First-principles data

[DFT-LDA] AlLaSSe (space group Pm), +1.6% biaxial strain parallel to (001): volume = 23 A^3/atom
[DFT (PBEsol)] B2CoPt (space group Amm2): volume = 9 A^3/atom
[DFT-LDA] Mg3S3SeZn (space group R3m): volume = 22 A^3/atom
[r2SCAN meta-GGA] Ta3W (space group P4/mmm): volume = 17 A^3/atom
[DFT-LDA] H4Lu2S2Sr (space group I4/mmm), uniaxially strained by -0.5% along [100]: volume = 14 A^3/atom
[DFT (PBEsol)] Na3SbTe3 (space group R3m): volume = 32 A^3/atom
[DFT (PBEsol)] C3Si2Zr (space group Imm2), -3.6% biaxial strain parallel to (100): volume = 11 A^3/atom
[DFT (PBEsol)] Ga5AlN4Sb2 (space group Pmm2): volume = 15 A^3/atom
[rev-vdW-DF2] AsCaClMg (space group R-3m): volume = 24 A^3/atom
[optB86b-vdW] Mg2RhAl3 (space group P63/mmc): volume = 17 A^3/atom
[PET-OMat-S (machine-learned potential)] CoCuNi2 (space group R-3m): volume = 11 A^3/atom
[AM05] B2 AlCo (space group Pm-3m), +3% biaxial strain parallel to (111): volume = 12 A^3/atom
[rVV10] MgSc2Se4 (space group R-3m): volume = 28 A^3/atom
[PET-OMat-S (machine-learned potential)] HfTiV2Ge2 (space group I4mm): volume = 16 A^3/atom
[PET-OMAD-S+D3(BJ) (machine-learned potential)] Al4AsP3 (space group R3m), under 6 GPa: volume = 19 A^3/atom
[SevenNet-l3i5+D3(BJ) (machine-learned potential)] Ba2CaCdC4O12 (space group Pm): volume = 13 A^3/atom
[r2SCAN meta-GGA] LuInV2O8 (space group I-4m2): volume = 12 A^3/atom
[r2SCAN+SOC] AlNb2V3 (space group R-3m), +2.4% biaxial strain parallel to (11-20): volume = 16 A^3/atom
[DFT (PBEsol)] AcClS (space group F-43m), +1% biaxial strain parallel to (111): volume = 28 A^3/atom
[N12] Au3Y2Zn (space group R-3m): volume = 20 A^3/atom
[SCAN+rVV10] GeSi4Sn3 (space group Pmm2), under 0.5 GPa: volume = 25 A^3/atom
[PET-OMAD-S (machine-learned potential)] AlRh (space group I41/amd): volume = 14 A^3/atom
[PET-OMat-S (machine-learned potential)] NiPTa (space group P63/mmc): volume = 14 A^3/atom
[r2SCAN meta-GGA] Rb2HfIBr5 (space group I4mm): volume = 36 A^3/atom
[DFT (PBEsol)] P5Y (space group P21/m), uniaxially strained by -1.6% along [010]: volume = 19 A^3/atom
[CHGNet 0.3.0+D3(BJ) (machine-learned potential)] F4Si (space group I-43m): volume = 15 A^3/atom [measured: volume = 15.83 Å³/atom (diffraction)]
[PET-OMat-S (machine-learned potential)] CsBe4P3 (space group P4/mmm), at 16 GPa: volume = 14 A^3/atom
[DFT (PBEsol)] Mg2LaZn2 (space group I4/mmm): volume = 22 A^3/atom
[PET-OMat-S (machine-learned potential)] BaGeMn (space group P4/nmm), -2% biaxial strain parallel to (100): volume = 29 A^3/atom [measured: unstrained BaGeMn (P4/nmm): volume = 26.93 Å³/atom (diffraction)]
[DFT (PBEsol)] ZrSiC2 (space group P3m1): volume = 13 A^3/atom
[PET-OMat-S (machine-learned potential)] Co2FeGa (space group P4/mmm): volume = 12 A^3/atom [measured: Co2FeGa (Fm-3m): volume = 11.80 Å³/atom (diffraction)]
[PET-MAD-S 1.6 (machine-learned potential)] Ir5Pt (space group Cmmm): volume = 14 A^3/atom